Simulation summary

formula, symmetry, system, functional, remark, result, experiment
cubic aluminum arsenide, -, +1.5% biaxial strain in the (110) plane, PBEsol on HSE06 bands + spin-orbit coupling, -, "electron mobility (directional average, 300 K) 411.1 cm2/V·s; average in-plane electron mobility at 300 K (strain plane) 438.2 cm2/V·s; out-of-plane electron mobility at 300 K under in-plane strain 356.9 cm2/V·s; directionally averaged hole mobility at 300 K 316.4 cm2/V·s; ⟨μh⟩ in the strained plane (300 K) 149.3 cm2/V·s; hole mobility μ⊥ at 300 K (perpendicular to the strain plane) 650.5 cm2/V·s", "unstrained AlAs (F-43m): electron mobility 280 cm²/(V s) (300 K, Hall mobility, highest experimental value); unstrained AlAs (zincblende, F-43m): hole mobility 200 cm²/(V s) (300 K, intrinsic)"
Ga1 In1 N2, P3m1, -1% biaxial strain in the (0001) plane, DFT-PBEsol, -, C33 328.7 GPa; C44 58.17 GPa; ΔE vs. the undeformed cell 2.961 meV per atom; mean biaxial stress (tension positive) -3.117 GPa; Poisson's ratio (Hill) 0.309; polycrystalline longitudinal elastic wave velocity vl 6.228 km/s, -
antifluorite Rb2S, Fm-3m, -, DFT-r2SCAN, -, length of lattice vector a 7.773 Å; D_calc 2.870 g/cm^3; average nearest-neighbor distance 3.366 Å; shortest S–neighbor distance in the first coordination shell 3.366 Å; longest S bond length in the first coordination shell 3.366 Å, "a = 7.65 Å (antifluorite), density 2.91 g/cm³ (293 K)"
MgSnN2, R-3m, -, PET-OMat-S (machine-learned potential), -, lowest optical phonon frequency at Γ (imaginary shown as negative) 183.6 cm^-1; mean phonon thermal conductivity κph at a temperature of 300 K 12.53 W/(m K); κL perpendicular to c at 300 K 13.72 W/(m K); κph ∥ c at 300 K 10.14 W/(m K); mean κ_lat of the monoisotopic crystal at T = 300 K 12.92 W/(m K), -
rock-salt SrS, Fm-3m, +1.2% uniaxial strain along [111], DFT-PBEsol, -, V/N 26.8 A^3/atom, unstrained SrS (Fm-3m): volume 27.27 Å³/atom (diffraction)
B2 N1 P1, P3m1, -, GFN1-xTB (tight binding), without LO-TO splitting, maximum zone-center phonon frequency (no LO-TO splitting) 938 cm^-1, -
ZrNb2C3, P-3m1, -, DFT-r2SCAN, -, electron-phonon resistivity at 300 K 29.1 uOhm cm, -
rock-salt lead selenide, Fm3̄m, +3% uniaxial strain along [001], DFT-PBEsol, doubtful: the gap is so narrow that the bands may be inverted, harmonic mean of the directional hole effective masses 0.099 m_0, unstrained PbSe (Fm-3m): hole mass 0.34 m_e (300 K)
zinc-blende indium nitride, -, -, HSEsol, -, calculated band gap 0.47 eV, "band gap 0.61 eV (zincblende, direct)"
B6 Hf1 Zr2, R3̄m, -, DFT-PBEsol, -, D_calc 7.880 g/cm^3; average nearest-neighbor distance 2.045 Å; length of lattice vector a 5.448 Å; c lattice constant 10.47 Å; Hf–neighbour distance averaged over the 12 closest atoms 2.517 Å; Zr–neighbour distance averaged over the 12 closest atoms 2.519 Å, -
2H-silicon carbide, -, +4.5% biaxial strain in the (10-10) plane, DFT-PBE, -, ΔE vs. the undeformed cell 64.89 meV per atom; mean biaxial stress (tension positive) 20.57 GPa, -
Be2 Ca1 P2, P3̄m1, -, DFT-r2SCAN, -, D_calc 2.482 g/cm^3; average nearest-neighbor distance 2.360 Å; length of lattice vector a 3.745 Å; c lattice constant 6.613 Å; mean distance between the calcium site and the 6 closest atoms 2.866 Å, "a = 3.76, c = 6.641 Å (Guinier X-ray powder diffraction)"
Ga1 H1 Sn1 Sr1, P3m1, on the lattice of SrGaGeH, DFT-PBEsol, doubtful, average nearest-neighbor distance 2.101 Å, -
zinc-blende SiGe, F-43m, at 1.5 GPa, DFT-PBEsol, -, mean phonon thermal conductivity κph at a temperature of 300 K 105.3 W/(m K); mean κ_lat of the monoisotopic crystal at T = 300 K 142.2 W/(m K), -
B1 Ga1 P2, P4̄m2, -, PET-OMAD-S (machine-learned potential), -, isotropic shear modulus μ (Hill approximation) 70.88 GPa; Young's modulus E in the Hill approximation 176.3 GPa; highest phonon frequency at q = 0 for the cell used in the calculation 663.5 cm^-1; Poisson's ratio (Hill) 0.244; polycrystalline longitudinal elastic wave velocity vl 7.385 km/s; vt (polycrystal) 4.298 km/s, -
antifluorite sodium sulfide, Fm3̄m, -, GW (G0W0@PBE), -, calculated minimum direct band gap 4.242 eV, -